We ran r2SCAN+rVV10 on rhombohedral Br4 Mg1 Ni1 (space group R3̄m) and found that its volume per atom is 24.8 Å³/atom.

When Al2CS (space group R-3m) is calculated with DFT (r2SCAN), the volume per atom is 15.9 Å³/atom.

We ran hybrid DFT (HSE06) on orthorhombic Li1 O4 Rh1 Ti1 (space group Imma) and found that its volume per atom is 10.5 Å³/atom.

When tetragonal As4 Be1 Sn2 Zn1 (space group I4̄2m) is calculated with r2SCAN+rVV10, the volume per atom is 23.4 Å³/atom.

When tetragonal Hf1 Li1 Pd1 (space group P4/nmm) is calculated with DFT (r2SCAN), the volume per atom is 17.1 Å³/atom.

When orthorhombic Cu4 Si4 Th3 (space group Immm) is calculated with DFT (r2SCAN), the volume per atom is 18.4 Å³/atom.

When Hf3Zr5N8 (space group P-6m2) is calculated with DFT (r2SCAN), the volume per atom is 11.9 Å³/atom.

We ran DFT (r2SCAN) on monoclinic F6 Na3 Sc1 (space group P2₁/c) and found that its volume per atom is 12.8 Å³/atom. Experiment gives it a volume of 13.20 Å³/atom (diffraction).

We ran DFT (r2SCAN) on Sm5Ru2 (space group C2/c) and found that its volume per atom is 27.3 Å³/atom.

We ran DFT (r2SCAN) on monoclinic La5 Ru2 (space group C2/c) and found that its volume per atom is 30.1 Å³/atom.

When cryolite-type Na₃CuF₆ is calculated with r2SCAN+U, the volume per atom is 11.9 Å³/atom.

We ran r2SCAN+rVV10 on triclinic As1 Cd1 Ge1 P1 Sn1 (space group P1) and found that its volume per atom is 23.8 Å³/atom.

When triclinic O13 P4 Pb3 (space group P1̄) is calculated with HSE06+D3, the volume per atom is 13.6 Å³/atom. Experimentally, it has a volume of 13.81 Å³/atom (diffraction).

When tetragonal Au3 Pd2 Y3 (space group P4/mmm) is calculated with DFT (r2SCAN), the volume per atom is 20.6 Å³/atom.

We ran HSEsol on CuHgMn2O6 (space group P-1) and found that its volume per atom is 10.4 Å³/atom.

We ran DFT (r2SCAN) on Ba3In2O6 (space group I4/mmm) and found that its volume per atom is 17.4 Å³/atom. Measurements on it find a volume of 17.29 Å³/atom (diffraction).

We ran DFT (r2SCAN) on tetragonal Al2 Be1 S4 (space group I4̄2m) and found that its volume per atom is 19.2 Å³/atom.

When orthorhombic Ba1 Ni5 Sb3 (space group Cmcm) is calculated with DFT (r2SCAN), the volume per atom is 18.3 Å³/atom.

We ran DFT (r2SCAN) on BaTa2O6 (space group Fm-3m) and found that its volume per atom is 14.1 Å³/atom.

When tetragonal K1 Pb2 Pd2 (space group I4/mmm) is calculated with DFT (r2SCAN), the volume per atom is 27.1 Å³/atom.

We ran DFT (r2SCAN) on orthorhombic Ga5 Mn1 V1 (space group Cmmm) and found that its volume per atom is 15.0 Å³/atom.

When monoclinic Ge1 Sc2 Te4 (space group C2/m) is calculated with hybrid DFT (HSE06), the volume per atom is 29.8 Å³/atom.

We ran DFT (r2SCAN) on rhombohedral Ag6 O8 Te1 (space group R3̄) and found that its volume per atom is 13.9 Å³/atom.

When Ag2MoO4 (space group Fd-3m) is calculated with DFT (r2SCAN), the volume per atom is 14.3 Å³/atom. As measured, Ag2MoO4 (Fd-3m) has a volume of 14.45 Å³/atom (298 K, diffraction).

We ran DFT-PBEsol on hexagonal Ga1 Ni1 Ti1 (space group P6̄2m) and found that its volume per atom is 13.4 Å³/atom. Experimentally, it has a volume of 14.08 Å³/atom (diffraction).

When orthorhombic As6 Sn2 Sr5 (space group Pbam) is calculated with r2SCAN+rVV10, the volume per atom is 28.8 Å³/atom. Measurements on it find a volume of 28.80 Å³/atom (150 K, diffraction).

When cubic Bi4 Cu3 La3 (space group I4̄3d) is calculated with DFT (r2SCAN), the volume per atom is 25.6 Å³/atom.

When NdNiSi2 (space group Cmcm) is calculated with DFT (r2SCAN), the volume per atom is 17.2 Å³/atom.

We ran DFT (r2SCAN) on cubic Cd1 O4 Sc2 (space group Fd3̄m) and found that its volume per atom is 13.0 Å³/atom.

We ran r2SCANh on hexagonal Cu1 Ge1 S7 Sm3 (space group P6₃) and found that its volume per atom is 21.2 Å³/atom.

We ran DFT-PBEsol on trigonal As2 O6 Sr1 (space group P3̄1m) and found that its volume per atom is 12.5 Å³/atom.

When tetragonal B2 Mn1 Nb2 (space group P4/mbm) is calculated with DFT (r2SCAN), the volume per atom is 11.5 Å³/atom.